1. Ni3V (space group I4/mmm), lattice fixed to that of VPd3: DFT-r2SCAN (remark: doubtful) net magnetic moment μ 0.20 Bohr magnetons per atom
2. VAlO3 (space group R3c): DFT-PBE net magnetic moment μ 0.40 Bohr magnetons per atom
3. VGaS2Se2 (space group P-4m2), ε_biax = -4.5% in the (001) plane, all other strains zero: PBE+D3(BJ) net magnetic moment μ 0.16 Bohr magnetons per atom
4. CdPr3C (space group Pm-3m), lattice fixed to that of Pr3AlC: PBE+U net magnetic moment μ 1.38 Bohr magnetons per atom
5. Fe4AsP (space group P4mm), +2.4% biaxial strain in the (001) plane, other dimensions held: revPBE net magnetic moment μ 0.00 Bohr magnetons per atom
6. SnVS3Se (space group P3m1): DFT (LDA) net magnetic moment μ 0.18 Bohr magnetons per atom
7. FeMg2Ba2F10 (space group C2/m): PBE+U net magnetic moment μ 0.27 Bohr magnetons per atom
8. Ni3MgK4F12 (space group Im-3m): PBE+U net magnetic moment μ 0.10 Bohr magnetons per atom
9. TiKOSe (space group Pmm2), +1.5% biaxial strain parallel to (100): DFT-PBE net magnetic moment μ 0.25 Bohr magnetons per atom
10. MoMnB4 (space group Pmmm): DFT-PBE net magnetic moment μ 0.00 Bohr magnetons per atom
11. NiAs-type CrTe, ε = +2% along [11-20], all other strain components zero: SCAN net magnetic moment μ 2.00 Bohr magnetons per atom [measured: unstrained CrTe (P63/mmc): saturation moment per atom 1.2 μB (extrapolated to 0 K)]
12. Co2IrAg (space group Pmm2): optB88-vdW net magnetic moment μ 0.98 Bohr magnetons per atom
13. NiTiGe (space group F-43m), lattice fixed to that of TiNiSn: TASK net magnetic moment μ 0.00 Bohr magnetons per atom
14. Ni3Ta (space group I4/mmm), lattice fixed to that of TaPd3: DFT-PBE net magnetic moment μ 0.00 Bohr magnetons per atom
15. Pd6CoMn (space group P4/mmm): DFT-PBEsol net magnetic moment μ 0.95 Bohr magnetons per atom
16. VPbNaO4 (space group Pnma): DFT-r2SCAN net magnetic moment μ 0.00 Bohr magnetons per atom
17. Ca4MnS5 (space group P-6m2): DFT-PBEsol net magnetic moment μ 0.50 Bohr magnetons per atom
18. calcite-type VBO3, -1% biaxial strain parallel to (0001): revPBE net magnetic moment μ 0.40 Bohr magnetons per atom [measured: unstrained VBO3 (R-3c): saturation moment per atom 0.362 μB (single crystal, static magnetisation)]
19. FeMnP2S6, atomically thin sheet: DFT-PBEsol net magnetic moment μ 0.83 Bohr magnetons per atom
20. Ni9PtFeMn (space group Amm2): DFT (LDA) net magnetic moment μ 0.92 Bohr magnetons per atom
21. L21 SnMnNi2, -0.8% biaxial strain parallel to (111): rSCAN net magnetic moment μ 1.08 Bohr magnetons per atom [measured: unstrained SnMnNi2 (Fm-3m): saturation moment per atom 1.002 μB (low-temperature magnetization)]
22. CsCrCl3 (space group C2/m): DFT-PBEsol (remark: not the ground state) net magnetic moment μ 0.80 Bohr magnetons per atom
23. Ni2CoFe2Mn (space group P2/m): DFT-PBE net magnetic moment μ 1.96 Bohr magnetons per atom
24. VTl2CS (space group P-6m2): DFT-HSE06 net magnetic moment μ 0.20 Bohr magnetons per atom
25. ScAu2FeO4 (space group C2/m): DFT-PBEsol net magnetic moment μ 0.00 Bohr magnetons per atom
26. Sn2VS5Se (space group P3m1), uniaxial strain ε = -0.8% along [1-100]: DFT (LDA) net magnetic moment μ 0.11 Bohr magnetons per atom
27. H4CoO2BrCl (space group Cm), magnetic moments reversed on every other (010) plane: DFT-PBE net magnetic moment μ 0.00 Bohr magnetons per atom
28. Ni5PtFeMn (space group Immm), uniaxial strain ε = -1% along [001]: DFT-r2SCAN net magnetic moment μ 1.33 Bohr magnetons per atom
29. Ni2Pd3Co (space group Amm2), +1% biaxial strain parallel to (001): DFT-PBE net magnetic moment μ 0.75 Bohr magnetons per atom
30. AlCo (space group R-3m): LDA (VWN) net magnetic moment μ 0.61 Bohr magnetons per atom
31. Li6Fe5NiO12 (space group C2/m): PBE+U net magnetic moment μ 1.08 Bohr magnetons per atom
32. GaPtMn (space group P6_3/mmc), -2.4% biaxial strain parallel to (0001): DFT-PBE net magnetic moment μ 1.07 Bohr magnetons per atom [measured: unstrained GaPtMn (Ni2In type, P63/mmc): saturation moment per atom 1.05 μB (powder, magnetometry)]